DFT results

ordered InTe0.5Se0.5 (P2/m, monoclinic)
functional: PET-MAD-S 1.6+D3(BJ) (machine-learned potential)
volume: 32.5 Å³/atom

CaRuIrSi2 (I-4m2, tetragonal)
functional: PET-OMat-S (machine-learned potential)
volume: 17.0 Å³/atom

YHfNi2Al4 (Amm2, orthorhombic)
functional: DFT (PBEsol)
volume: 16.1 Å³/atom

Bi2STeCl2 (Cm, monoclinic)
functional: HSE06+D3
volume: 31.2 Å³/atom

L12 CrPt3
functional: r2SCAN meta-GGA
volume: 14.8 Å³/atom
expt.: volume = 14.52 Å³/atom (diffraction)

Cs4RbCuSb2 (R-3m, rhombohedral)
functional: r2SCAN meta-GGA
volume: 44.2 Å³/atom

BaSrLa8Mg2 (I4/mmm)
functional: SevenNet-l3i5 (machine-learned potential)
volume: 37.4 Å³/atom

TaNb6Mo2 (C2/m)
functional: r2SCAN meta-GGA
volume: 17.4 Å³/atom

CaInF6 (Fm-3m, cubic)
functional: DFT (PBEsol)
volume: 20.0 Å³/atom

B-tantalum(V) oxide
functional: MACE-MPA-0+D3(BJ) (machine-learned potential)
volume: 12.1 Å³/atom
expt.: Ta2O5 (Pmmm): volume = 12.73 Å³/atom (diffraction)

Pt2AgSe3 (P-3m1)
functional: HSE06 hybrid DFT
volume: 21.1 Å³/atom

TiNb2Si6 (C222, orthorhombic)
functional: r2SCAN meta-GGA
volume: 14.4 Å³/atom

Sr2Cu2BiSb (C2/m, monoclinic)
functional: r2SCAN meta-GGA
volume: 26.9 Å³/atom

BaAg2GeS4 (I-42m, tetragonal)
functional: DFT (PBEsol)
volume: 22.7 Å³/atom
expt.: volume = 23.36 Å³/atom (diffraction)

ordered RbBe4As0.5P2.5 (P2/m, monoclinic)
functional: PET-MAD-S 1.6 (machine-learned potential)
volume: 16.5 Å³/atom

ThPo2Br2 (C2/m, monoclinic)
functional: DFT (PBEsol)
volume: 34.9 Å³/atom